DFT results

When rhombohedral ZnSiN2 (space group R3m) is calculated with LDA, the volume is 10.2 Å³/atom.
We ran PBE on TiFeH2 (space group Pmma) and found that its volume is 7.8 Å³/atom. Experimentally, TiFeH2 (P2/m) has a volume of 7.78 Å³/atom (diffraction).
We ran PBE on trigonal Al6Nb3Hf3C10 (space group P3m1) (at 10 GPa) and found that its volume is 11.1 Å³/atom.
We ran optB88-vdW on monoclinic ordered W0.75Mo0.25S0.5Se1.5 (space group Pm) (+3% uniaxial strain along [010]) and found that its volume is 21.0 Å³/atom.